Task: estimate the DFT-r2SCAN result for Fr₂Mn₂BrCl₅ [Amm2, orthorhombic] (remark: not the ground state).
Answer: energy of formation -1.90 eV per atom

Task: estimate the DFT-r2SCAN result for In₄AlPAs₄ [Imm2, orthorhombic].
Answer: energy of formation -0.43 eV per atom

Q: What does r²SCAN+rVV10 give for YHf₂NbO₈ [I-4, tetragonal] (constrained to the ScHf₂NbO₈ lattice)?
A: The computed smallest direct gap is 4.000 eV.

Task: estimate the DFT-r2SCAN result for SrAs₃ [C2/m, monoclinic] (constrained to the SrP₃ lattice).
Answer: mean distance to the nearest neighbour 2.540 Å and mean distance from the As site to its first shell of neighbours 2.384 Å

Task: estimate the DFT-PBEsol result for CdRhF₆ [R-3, rhombohedral].
Answer: energy of formation -1.75 eV per atom

Q: What does GFN1-xTB (tight binding) give for B1 PbSe (+5.4% shear, axes [001] and [110])?
A: The energy relative to the unstrained cell is 4.375 meV/atom and the shear stress is 1.006 GPa.

Q: What does DFT-PBEsol give for BeZnSi2As4 [I-42m]?
A: The elastic Debye temperature is 411.0 K.

Q: What does DFT-PBEsol give for CaPdRuSi2 [I-4m2]?
A: The volume is 16.6 Å³ per atom.

Task: estimate the DFT-HSE06 result for karrooite (MgTi₂O₅) [Cmcm, orthorhombic].
Answer: lattice constant a 3.716 Å, lattice constant b 9.701 Å, lattice constant c 10.00 Å, density 3.684 g/cm³, mean distance to the nearest neighbour 1.879 Å and mean distance from Ti to its 6 nearest neighbours 1.968 Å
In experiments on it, a = 3.739, b = 9.719, c = 10.016 Å (powder XRD, on the paper's own axes) and the density is 3.58 g/cm³.

Task: estimate the MACE-MPA-0 (machine-learned potential) result for CsRbCdZrO₄ [I-4, tetragonal].
Answer: bulk modulus 32 GPa

Task: estimate the DFT-PBEsol result for 10H-SiC [P3m1, trigonal] (+1% biaxial strain parallel to (10-10)).
Answer: energy relative to the unstrained cell 3.475 meV/atom and mean in-plane stress, positive in tension 5.305 GPa

Q: What does MACE-MPA-0 (machine-learned potential) give for FeRuRhGe [F-43m, cubic]?
A: The energy of formation is -0.24 eV per atom.

Task: estimate the DFT-HSE06 result for Sr₃NiO₄ [R-3c, rhombohedral].
Answer: net moment 0.25 μB per atom

Task: estimate the PET-OMat-S (machine-learned potential) result for Rb3NaLiI5 [Imm2].
Answer: volume 41.9 Å³ per atom

Q: What does WC give for RbKZn2As2 [P-3m1]?
A: The computed smallest direct gap is 0.316 eV.

Task: estimate the PET-OMat-S (machine-learned potential) result for HgBeS₂ [Cm, monoclinic].
Answer: energy of formation -0.53 eV per atom

Task: estimate the LDA+U result for Mg₂HgZn₂Se₅ [I-4m2, tetragonal].
Answer: computed band gap 1.00 eV

Task: estimate the DFT-PBEsol result for Zn₂SnSe₂S₂ [C2, monoclinic].
Answer: energy of formation -0.56 eV per atom

Task: estimate the DD-r²SCANH result for InGa₃P₂As₂ [R3m, rhombohedral] (+2.25% shear, axes [0001] and [1-100]).
Answer: computed band gap 1.05 eV

Task: estimate the DFT-PBEsol result for Cd₅HgS₅Se [P3m1, trigonal].
Answer: bulk modulus 59 GPa

Task: estimate the DFT-PBEsol result for RbNaZn₂P₂ [P-3m1, trigonal].
Answer: energy of formation -0.41 eV per atom

Task: estimate the DFT-r2SCAN result for IrCuZnGa [I-4m2].
Answer: lattice constant a 3.816 Å, lattice constant c 7.298 Å, density 12.21 g/cm³ and mean distance to the nearest neighbour 2.640 Å

Q: What does DFT-HSE06 give for SiGeO₄ [Cc, monoclinic] ((001) in-plane biaxial strain of +1.6%, no out-of-plane cell relaxation)?
A: The computed band gap is 6.59 eV.

Task: estimate the DFT-HSE06 result for HfMoPt₄ [Pmmm, orthorhombic].
Answer: computed band gap 0.00 eV